{"compound": "tetragonal SnSiGe2", "space_group": "P-4m2", "system": "under biaxial strain of -0.75% in the (001) plane", "method": "r2SCAN meta-GGA", "a-axis lattice constant [angstrom]": 4.080, "c-axis length [angstrom]": 5.888, "mass density [g/cc]": 4.947, "average distance from each atom to its closest neighbor [angstrom]": 2.477, "shortest Si–X distance (X in the first shell) [angstrom]": 2.435, "longest Si–neighbour distance in the first coordination sphere [angstrom]": 2.435}
{"compound": "trigonal barium disilicide", "space_group": "P-3m1", "system": "external pressure of 0.5 GPa", "method": "r2SCAN meta-GGA", "a-axis lattice constant [angstrom]": 4.044, "c-axis length [angstrom]": 5.354, "mass density [g/cc]": 4.237, "average distance from each atom to its closest neighbor [angstrom]": 2.722, "shortest Ba–X distance (X in the first shell) [angstrom]": 3.303, "longest Ba–neighbour distance in the first coordination sphere [angstrom]": 3.303, "experiment": "BaSi2 (P-3m1) at ambient pressure: a = 4.061, c = 5.293 Å (polycrystal, powder XRD); BaSi2 (high-pressure form, EuGe2 type, P-3m1): density 4.26 g/cm³"}
{"compound": "monoclinic SiGe", "space_group": "C2/c", "method": "HSE06 hybrid DFT", "a-axis lattice constant [angstrom]": 7.853, "length of lattice vector b [angstrom]": 7.854, "c-axis length [angstrom]": 6.798, "mass density [g/cc]": 3.906, "average distance from each atom to its closest neighbor [angstrom]": 2.381, "conventional unit cell angle β [°]": 125.2}
{"compound": "orthorhombic dipotassium ditelluride", "space_group": "Pbam", "method": "r2SCAN meta-GGA", "a-axis lattice constant [angstrom]": 5.623, "length of lattice vector b [angstrom]": 10.82, "c-axis length [angstrom]": 4.740, "mass density [g/cc]": 3.838, "average distance from each atom to its closest neighbor [angstrom]": 3.168, "shortest Te–X distance (X in the first shell) [angstrom]": 2.851}
{"compound": "2H-silicon carbide", "space_group": "P6_3mc", "system": "under biaxial strain of +1.5% in the (11-20) plane", "method": "r2SCAN meta-GGA", "a-axis lattice constant [angstrom]": 3.106, "c-axis length [angstrom]": 5.123, "mass density [g/cc]": 3.141, "average distance from each atom to its closest neighbor [angstrom]": 1.892, "shortest C–X distance (X in the first shell) [angstrom]": 1.892, "longest C–neighbour distance in the first coordination sphere [angstrom]": 1.922, "experiment": "unstrained SiC (2H wurtzite, P63mc): density 3.2 g/cm³ (single crystal, X-ray density, X-ray diffraction); unstrained SiC (2H, P63mc): a = 3.08 Å (approximate value)"}
{"compound": "rhombohedral BiCsS2", "space_group": "R3m", "method": "r2SCAN meta-GGA", "a-axis lattice constant [angstrom]": 4.172, "c-axis length [angstrom]": 24.48, "mass density [g/cc]": 5.480, "average distance from each atom to its closest neighbor [angstrom]": 3.015, "mean interatomic distance between sulfur and its 3 nearest neighbouring atoms [angstrom]": 2.865}
{"compound": "orthorhombic Mn6V3NbTa2", "space_group": "Cmmm", "system": "under biaxial strain of +3% in the (010) plane", "method": "r2SCAN meta-GGA", "a-axis lattice constant [angstrom]": 4.303, "length of lattice vector b [angstrom]": 12.22, "c-axis length [angstrom]": 6.092, "mass density [g/cc]": 9.718, "average distance from each atom to its closest neighbor [angstrom]": 2.516, "shortest V–X distance (X in the first shell) [angstrom]": 2.489}
{"compound": "monoclinic indium tantalate", "space_group": "C2/m", "system": "+1.5% uniaxial strain parallel to [010]", "method": "r2SCAN meta-GGA", "a-axis lattice constant [angstrom]": 13.15, "length of lattice vector b [angstrom]": 3.947, "c-axis length [angstrom]": 6.932, "mass density [g/cc]": 6.953, "average distance from each atom to its closest neighbor [angstrom]": 1.951, "shortest Ta–X distance (X in the first shell) [angstrom]": 1.812}
{"compound": "orthorhombic SnPbSeS", "space_group": "Pmm2", "method": "r2SCAN meta-GGA", "a-axis lattice constant [angstrom]": 4.210, "length of lattice vector b [angstrom]": 6.021, "c-axis length [angstrom]": 8.650, "mass density [g/cc]": 6.618, "average distance from each atom to its closest neighbor [angstrom]": 2.875, "shortest Sn–X distance (X in the first shell) [angstrom]": 2.727}
{"compound": "trigonal GaSc2N3", "space_group": "P-3m1", "method": "r2SCAN meta-GGA", "a-axis lattice constant [angstrom]": 3.143, "c-axis length [angstrom]": 7.557, "mass density [g/cc]": 5.180, "average distance from each atom to its closest neighbor [angstrom]": 2.197, "shortest N–X distance (X in the first shell) [angstrom]": 2.165, "longest N–neighbour distance in the first coordination sphere [angstrom]": 2.241}
{"compound": "rhombohedral SnCu4P10", "space_group": "R3m", "method": "r2SCAN meta-GGA", "a-axis lattice constant [angstrom]": 7.274, "c-axis length [angstrom]": 17.76, "mass density [g/cc]": 4.179, "average distance from each atom to its closest neighbor [angstrom]": 2.236}
{"compound": "PtCu3", "space_group": "Pm-3m", "method": "r2SCAN meta-GGA", "a-axis lattice constant [angstrom]": 3.684, "mass density [g/cc]": 12.81, "average distance from each atom to its closest neighbor [angstrom]": 2.605, "mean interatomic distance between copper and its 12 nearest neighbouring atoms [angstrom]": 2.605, "experiment": "a = 3.717 Å (cubic)"}
{"compound": "cubic beryllium oxide", "space_group": "Pm-3n", "method": "r2SCAN meta-GGA", "a-axis lattice constant [angstrom]": 4.649, "mass density [g/cc]": 2.480, "average distance from each atom to its closest neighbor [angstrom]": 1.644, "shortest O–X distance (X in the first shell) [angstrom]": 1.644, "longest O–neighbour distance in the first coordination sphere [angstrom]": 1.644, "experiment": "BeO (P63mc): density 3.03 g/cm³ (293 K)"}
{"compound": "YInO3", "space_group": "Pnma", "system": "+3% biaxial strain in the (001) plane", "method": "HSE06 hybrid DFT", "a-axis lattice constant [angstrom]": 5.953, "length of lattice vector b [angstrom]": 8.390, "c-axis length [angstrom]": 5.325, "mass density [g/cc]": 6.287, "average distance from each atom to its closest neighbor [angstrom]": 2.160, "shortest In–X distance (X in the first shell) [angstrom]": 2.123}
{"compound": "Rb2Sc2F4Br3Cl", "space_group": "I4mm", "system": "-1.5% biaxial strain in the (001) plane", "method": "r2SCAN meta-GGA", "a-axis lattice constant [angstrom]": 5.661, "c-axis length [angstrom]": 18.15, "mass density [g/cc]": 3.495, "average distance from each atom to its closest neighbor [angstrom]": 2.436, "shortest Sc–X distance (X in the first shell) [angstrom]": 2.001, "longest Sc–neighbour distance in the first coordination sphere [angstrom]": 2.003}
{"compound": "monoclinic Hg3Se2Te", "space_group": "C2", "method": "DFT (PBEsol)", "a-axis lattice constant [angstrom]": 7.703, "length of lattice vector b [angstrom]": 4.298, "c-axis length [angstrom]": 9.823, "mass density [g/cc]": 9.063, "average distance from each atom to its closest neighbor [angstrom]": 2.579, "conventional unit cell angle β [°]": 91.16}
{"compound": "rhombohedral ScK2RbCl6", "space_group": "R-3", "method": "r2SCAN meta-GGA", "a-axis lattice constant [angstrom]": 7.852, "c-axis length [angstrom]": 18.05, "mass density [g/cc]": 2.178, "average distance from each atom to its closest neighbor [angstrom]": 2.702, "shortest Cl–X distance (X in the first shell) [angstrom]": 2.502, "longest Cl–neighbour distance in the first coordination sphere [angstrom]": 2.502}
{"compound": "orthorhombic GaIn3P3Sb", "space_group": "Pmm2", "method": "r2SCAN meta-GGA", "a-axis lattice constant [angstrom]": 4.198, "length of lattice vector b [angstrom]": 8.457, "c-axis length [angstrom]": 5.922, "mass density [g/cc]": 4.966, "average distance from each atom to its closest neighbor [angstrom]": 2.514}
{"compound": "tetragonal AlIn2NAs2", "space_group": "I-4m2", "system": "under biaxial strain of +0.5% in the (001) plane", "method": "r2SCAN meta-GGA", "a-axis lattice constant [angstrom]": 3.982, "c-axis length [angstrom]": 16.56, "mass density [g/cc]": 5.319, "average distance from each atom to its closest neighbor [angstrom]": 2.349, "shortest N–X distance (X in the first shell) [angstrom]": 2.263, "longest N–neighbour distance in the first coordination sphere [angstrom]": 2.263}
{"compound": "orthorhombic NH4At", "space_group": "Imm2", "system": "under biaxial strain of +2% in the (001) plane", "method": "r2SCAN meta-GGA", "a-axis lattice constant [angstrom]": 5.498, "length of lattice vector b [angstrom]": 7.575, "mass density [g/cc]": 3.581, "average distance from each atom to its closest neighbor [angstrom]": 1.298, "shortest At–X distance (X in the first shell) [angstrom]": 2.650, "longest At–neighbour distance in the first coordination sphere [angstrom]": 2.983}
{"compound": "tetragonal K2RbCsS2", "space_group": "P4mm", "method": "r2SCAN meta-GGA", "a-axis lattice constant [angstrom]": 5.063, "c-axis length [angstrom]": 8.176, "mass density [g/cc]": 2.858, "average distance from each atom to its closest neighbor [angstrom]": 3.205, "mean interatomic distance between potassium and its 4 nearest neighbouring atoms [angstrom]": 3.142}
{"compound": "orthorhombic NiCeGe3", "space_group": "Fmm2", "method": "DFT (PBEsol)", "a-axis lattice constant [angstrom]": 6.106, "length of lattice vector b [angstrom]": 6.117, "c-axis length [angstrom]": 9.501, "mass density [g/cc]": 7.799, "average distance from each atom to its closest neighbor [angstrom]": 2.478, "mean interatomic distance between cerium and its 17 nearest neighbouring atoms [angstrom]": 3.246}
{"compound": "monoclinic SnAu2BaS2Se2", "space_group": "C2", "method": "HSE06 hybrid DFT", "a-axis lattice constant [angstrom]": 10.57, "length of lattice vector b [angstrom]": 8.281, "c-axis length [angstrom]": 6.690, "mass density [g/cc]": 6.287, "average distance from each atom to its closest neighbor [angstrom]": 2.486, "conventional unit cell angle β [°]": 128.1}
{"compound": "trigonal AlIn2P2Sb", "space_group": "P-3m1", "method": "r2SCAN meta-GGA", "a-axis lattice constant [angstrom]": 3.817, "c-axis length [angstrom]": 10.21, "mass density [g/cc]": 5.675, "average distance from each atom to its closest neighbor [angstrom]": 2.715}